Calculated properties

When HfSnSSe3 (space group P3m1) (at 4 GPa) is calculated with GLLB-SC, the calculated lowest direct band-gap energy E_dir is 1.709 eV.

When Mo6N (space group P-31m, no. 162) is calculated with PET-MAD-S 1.6 (machine-learned potential), the enthalpy of formation is 0.08 eV/atom.

When YMoN3 (space group P2_1/m, no. 11) is calculated with AM05 (remark: doubtful), the harmonic mean of the directional hole effective masses is 0.718 m₀.

Measurements on unstrained Li3CeBi2 (P-3m1) find a = 4.679, c = 7.478 Å (200 K, diffraction). When Li3CeBi2 (space group P-3m1, no. 164) (-0.75% biaxial strain in the (10-10) plane) is calculated with GGA-PBEsol, the cell parameter along the c axis is 7.314 Å, the calculated density is 7.039 g/cm³, the nearest-neighbor distance averaged over all atoms is 2.872 Å, the distance from cerium to the closest atom in its first coordination shell is 3.248 Å, the distance from Ce to its farthest first-shell neighbor is 3.730 Å and the ε_⊥ (normal to the (10-10) plane) is 0.392 %.

We ran r2SCAN meta-GGA on V8Rh (space group I4/mmm, no. 139) (+2.4% uniaxial strain along [001]) (remark: without LO-TO splitting) and found that its top zone-centre optical mode is 326 cm⁻¹.

When Ag3Cu (space group Pm-3m) is calculated with rev-vdW-DF2, the cell volume per atom is 15.9 Å³ per atom.

When BaHOBr (space group P6_3mc, no. 186) is calculated with GGA-PBEsol (remark: without LO-TO splitting), the top zone-centre optical mode is 3612 cm⁻¹.

We ran HSE06 hybrid DFT on Ti3VAl2C2 (space group P3m1, no. 156) and found that its cell volume per atom is 13.1 Å³ per atom.

When Hf3TaC (space group Pm-3m, no. 221) is calculated with SOGGA, the cell volume per atom is 17.6 Å³ per atom.

We ran r2SCAN meta-GGA on CaAs2O6 (space group P-31m, no. 162) and found that its Γ-point frequency of the computational cell's topmost phonon branch is 758.0 cm⁻¹.

We ran HSE06 hybrid DFT on Cu2HgSnS4 (space group I-42m, no. 121) (+1.5% biaxial strain in the (001) plane) and found that its cell volume per atom is 21.8 Å³ per atom.

We ran MACE-MPA-0 (machine-learned potential) on HfZrNi4 (space group F-43m, no. 216) and found that its G_VRH is 70.22 GPa, its VRH Young's modulus is 184.1 GPa, its elastic tensor component C11 is 238.7 GPa, its elastic tensor component C12 is 124.3 GPa, its elastic tensor component C44 is 80.51 GPa and its ν_VRH is 0.311.

We ran HSE06 hybrid DFT on GaNbO4 (space group Pnc2) (remark: doubtful: it includes the strain energy of another functional's geometry) and found that its enthalpy of formation is -2.44 eV/atom.

We ran SevenNet-0 (machine-learned potential) on LaMnPb (space group P4/nmm) (remark: not the ground state) and found that its lowest ω_opt(Γ) (< 0 if imaginary) is 42.02 cm⁻¹.

We ran HSE06 hybrid DFT on LuInSe2 (space group R3m) (-1% biaxial strain in the (0001) plane) and found that its lowest ω_opt(Γ) (< 0 if imaginary) is 39.78 cm⁻¹.

When LaY2LuO6 (space group P3m1, no. 156) is calculated with MACE-MPA-0 (machine-learned potential), the elastic tensor component C11 is 208.6 GPa, the elastic tensor component C12 is 142.0 GPa, the elastic tensor component C13 is 94.78 GPa, the elastic tensor component C33 is 161.0 GPa and the elastic tensor component C44 is 73.15 GPa.